Crystal & Space group & Case & Theory & Remark & Result & measured \\
\hline
Pt3Pb & Pm-3m & on the lattice of Pt3Al & vdW-DF2 & - & lowest ω$_{opt}$(Γ) (< 0 if imaginary) 103.6 cm⁻¹ & - \\
CdHgC$_4$N$_4$Se$_4$ & I-4 & - & DFT-r2SCAN & doubtful: two programs disagree under PBEsol & c lattice constant 4.635 angstrom & c = 4.511 Å (X-ray diffraction) \\
CsRbLi$_2$Te$_2$ & P4mm & - & TASK & - & conduction-band effective mass 0.60 m_0 & - \\
Sc$_3$ZrAs$_2$ & P-4m2 & - & DFT-r2SCAN & - & volume 20.0 Å³ per atom & - \\
Ir5Co & P4/mmm & - & DFT-HSE06 & - & DOS within ~0.4 eV of E$_F$ 0.637 states/eV per atom; near-E$_F$ spin polarization 4.44 %; highest spin magnetic moment among all atomic sites 2.372 μB & - \\
PtSe & R3m & +3% biaxial strain in the (0001) plane, other dimensions held & PET-OMAD-S (machine-learned potential) & - & lowest ω$_{opt}$(Γ) (< 0 if imaginary) 68.14 cm⁻¹ & - \\
ordered In$_{0.4}$Al$_{0.6}$Sb & R3m & - & DFT-PBEsol & - & heat of formation -0.08 eV atom⁻¹ & - \\
CoV & Pm-3m & - & HSEsol & - & volume 11.8 Å³ per atom & - \\
YHfSb & P4/nmm & - & DFT-PBEsol & - & volume 24.2 Å³ per atom & - \\
Ta$_2$Ni & P4/nmm & - & DFT-r2SCAN & - & theoretical density 15.01 g/cm³; avg. NN distance r$_{NN}$ 2.671 angstrom; a-axis lattice constant 3.202 angstrom; c lattice constant 9.073 angstrom; ⟨d⟩ from the Ni site to its 14 NNs 2.814 angstrom & - \\
Cs2AgBiBr6 & Fm-3m & +1.5% biaxial strain in the (001) plane & DFT-r2SCAN & - & calculated energy gap 1.58 eV & unstrained Cs2AgBiBr6 (double perovskite, Fm-3m): band gap 1.95 eV (single crystal, indirect) \\
YSc$_2$GaN$_4$ & Pm & - & DFT (LDA) & doubtful: it includes the strain energy of another functional's geometry & heat of formation -1.68 eV atom⁻¹ & - \\
Li2Al2SSe3 & C2 & - & mTASK & - & conduction-band effective mass 0.42 m_0 & - \\
KAgCl$_2$ & R-3m & on the lattice of KAuCl2 & DD-RSH-CAM & - & calculated energy gap 7.57 eV & - \\
MoPt$_3$Zn$_2$ & P4/mmm & - & PET-OMat-S (machine-learned potential) & - & heat of formation -0.47 eV atom⁻¹ & - \\
orthorhombic ordered Hf$_{0.5}$Ti$_{0.5}$CoW & Imm2 & - & DFT-r2SCAN & without LO-TO splitting & maximum zone-center phonon frequency (no LO-TO splitting) 312 cm⁻¹ & - \\
CsNa2Sb & R-3m & - & rev-vdW-DF2 & doubtful: it includes the strain energy of another functional's geometry & heat of formation -0.44 eV atom⁻¹ & - \\
ScPdAg & Fmm2 & - & DFT (LDA) & - & DOS within ~0.4 eV of E$_F$ 0.552 states/eV per atom & - \\
YHfP2 & R-3m & - & DFT-r2SCAN & - & bulk resistivity at room temperature 18.7 μΩ-cm & - \\
Ag2PdPt5 & Amm2 & - & DFT-PBEsol & - & DOS within ~0.4 eV of E$_F$ 1.089 states/eV per atom; isotropic shear modulus μ (Hill approximation) 63.75 GPa; E$_{Hill}$ 174.7 GPa; highest Gamma-point phonon wavenumber of the calculated cell 210.6 cm⁻¹; Ag$_3$Pt$_5$–Pd$_3$Pt$_5$ mixing energy (Amm2 endmembers as reference) -8.349 meV atom⁻¹; VRH Poisson's ratio 0.370 & - \\
SrInSn$_4$ & C2/m & - & HISS & - & calculated energy gap 0.00 eV & - \\
LaYRu$_2$Co$_2$B$_4$ & C222 & -0.75% uniaxial strain along [100] & r²SCAN+SOC & - & DOS within ~0.2 eV of E$_F$ 0.262 states/eV per atom; strain energy E$_s$ 0.765 meV atom⁻¹; uniaxial stress σ (positive in tension) -2.311 GPa & - \\
ordered Hf$_{0.25}$Zr$_{0.75}$ & Pmm2 & - & DFT-HSE06 & doubtful & average Fermi velocity 4.895 10⁵ m/s & - \\
MnGaGe & P4/nmm & -3.6% biaxial strain in the (100) plane & r²SCAN+rVV10 & - & volume 14.4 Å³ per atom & - \\
KNaMg$_2$As$_2$ & P4mm & - & DFT-HSE06 & - & compression modulus 30 GPa & - \\
Ir$_2$Cu & I4/mmm & - & PET-OMAD-S (machine-learned potential) & - & volume 13.4 Å³ per atom & - \\
SrIn2P2 & R-3m & - & DFT-r2SCAN & - & lowest ω$_{opt}$(Γ) (< 0 if imaginary) 63.24 cm⁻¹ & - \\
Al$_4$NP$_2$Sb & P-4m2 & - & DFT-PBEsol & - & heat of formation -0.42 eV atom⁻¹ & - \\
TiMnMo & Imma & - & DFT-PBEsol & - & compression modulus 203 GPa & - \\
Sc$_3$IrGa$_5$ & P-62m & - & r²SCAN+SOC & - & DOS within ~0.2 eV of E$_F$ 0.310 states/eV per atom & - \\
MgTiGa$_2$ & P4/mmm & - & TASK & - & DOS within ~0.2 eV of E$_F$ 0.328 states/eV per atom; average Fermi velocity 5.795 10⁵ m/s & - \\
Sc2InAlN4 & R-3m & +2% uniaxial strain along [0001], other dimensions held & DFT-PBEsol & - & calculated energy gap 1.34 eV & - \\